Calculated properties

| compound | space group | theory | result | measured |
|---|---|---|---|---|
| ordered PbTe0.25Se0.75 | Pm-3m, no. 221 | PET-OMAD-S (machine-learned potential) | Hill shear modulus 21.16 GPa; Young's modulus E in the Hill approximation 55.09 GPa; largest normal-mode wavenumber at the simulation cell's Brillouin-zone center 98.80 cm⁻¹; formation energy referenced to the Fm-3m phases of PbSe and PbTe 24.55 meV per atom; Voigt-Reuss-Hill Poisson ratio ν_VRH 0.301; isotropic aggregate V_P 2.995 km s⁻¹ | - |
| silver indium telluride | I-42d, no. 122 | DFT (LDA) | mean atomic volume 31.9 Å^3/atom | volume = 33.02 Å³/atom (diffraction) |